First-principles data

Task: estimate the r2SCAN+D3(BJ)+SOC result for the tantalum rhodium boride TaRh₂B₄ (space group Immm, no. 71).
Answer: N(E) within ~0.2 eV of E_F 0.207 states/eV per atom

Task: estimate the LDA result for the magnesium copper nitride MgCuN (space group P4₂/mmc, no. 131).
Answer: formation energy per atom -0.46 eV per atom

Task: estimate the PET-OMat-S (machine-learned potential) result for Eu2Cu2In (space group Immm) (remark: without LO-TO splitting).
Answer: highest-frequency Γ mode without LO–TO splitting 151 1/cm

Task: estimate the SOGGA result for Ga₄In₂N₄SbP (space group Cm, no. 8).
Answer: N(E) within ~0.4 eV of E_F 0.198 states/eV per atom

Task: estimate the HSE06 result for CdMg₂S₂Se (space group R3m, no. 160) (at 4 GPa).
Answer: unit-cell edge length a 4.032 Å, c-axis length 29.68 Å, D_calc 3.625 g cm⁻³, average nearest-neighbour interatomic distance 2.449 Å, shortest Mg nearest-neighbour distance 2.409 Å and longest Mg bond length in the first coordination shell 2.522 Å

Q: What does HSE06 give for the Zr-Pt-Ag-Au compound Zr₈Pt₂AgAu (space group I4/mmm, no. 139)?
A: The N(E) within ~0.4 eV of E_F is 0.465 states/eV per atom.

Q: What does rVV10 give for HP1-silicon disulfide?
A: The atomic volume is 23.1 Å^3/atom.
Experiment gives SiS2 (I-42d) a volume of 21.34 Å³/atom (diffraction).

Q: What does LDA give for the potassium strontium magnesium phosphide K₂SrMgP₂ (space group P4̄m2, no. 115) (remark: doubtful: it includes the strain energy of another functional's geometry)?
A: The formation energy per atom is -0.65 eV per atom.

Q: What does LDA+SOC give for Li₂TlPO₄ (space group I4̄2m, no. 121) (remark: without LO-TO splitting)?
A: The highest-frequency Γ mode without LO–TO splitting is 984 1/cm.

Task: estimate the PBEsol result for layered antiperovskite Li₇O₂Br₃ (space group I4/mmm, no. 139).
Answer: formation energy per atom -1.76 eV per atom

Task: estimate the LDA result for Nb3Ir (space group Pm-3n).
Answer: N(E) within ~0.4 eV of E_F 0.763 states/eV per atom

Q: What does PBEsol give for W2TiC3 (space group Cm)?
A: The N(E) within ~0.2 eV of E_F is 0.575 states/eV per atom, the direction-averaged Drude plasma frequency is 2.950 eV and the orientation-averaged ρλ product is 16.35 10⁻¹⁶ Ω m².

Q: What does r2SCAN give for MgLu₂GeO₆ (space group R3, no. 146)?
A: The electron effective mass is 0.43 m_0.

Task: estimate the r2SCAN result for SrClBr (space group P4/nmm, no. 129).
Answer: static dielectric constant κ 7.8

Q: What does HSE06 give for the magnesium lanthanum indium nitride MgLa₂InN (space group P4/mmm, no. 123) (remark: without LO-TO splitting)?
A: The highest-frequency Γ mode without LO–TO splitting is 339 1/cm.

Task: estimate the r2SCAN+D3(BJ) result for Ba2Sb (space group Fm-3m).
Answer: formation energy per atom -1.07 eV per atom

Q: What does HSE06 give for WAsO₄ (space group Amm2, no. 38)?
A: The calculated electronic band gap is 0.00 eV.

Q: What does MACE-MPA-0 (machine-learned potential) give for the V-Pt-Cd compound V₆PtCd (space group Pm3̄, no. 200)?
A: The formation energy per atom is -0.02 eV per atom.

Q: What does HSE12s give for Zr₂PdAuCu₂In₂ (space group P4̄m2, no. 115) (in the Zr₂PdNiCu₂In₂ lattice)?
A: The calculated electronic band gap is 0.00 eV.

Task: estimate the HSE06 result for silver aluminum sulfide (space group P3m1, no. 156).
Answer: atomic volume 18.4 Å^3/atom
Measurements on it find a volume of 18.14 Å³/atom (diffraction).

Q: What does GW (G₀W₀@HSE06) give for ordered In₀.₅Ga₀.₂₅Al₀.₂₅Sb (space group Pmm2, no. 25)?
A: The calculated minimum vertical band gap is 0.887 eV.

Task: estimate the OFR2 result for ordered Sn₀.₅Ge₀.₅N (space group P6₃/mmc, no. 194).
Answer: atomic volume 13.6 Å^3/atom

Task: estimate the PBEsol result for the magnesium zinc oxide MgZn₂O₃ (space group I4̄m2, no. 119) (biaxially strained by -1.5% in the (110) plane).
Answer: energy relative to the unstrained structure 1.832 meV per atom and ⟨σ_∥⟩ (tension positive) -1.600 GPa

Task: estimate the PET-OMAD-S (machine-learned potential) result for GaAl3AsSb3 (space group R3m).
Answer: atomic volume 27.4 Å^3/atom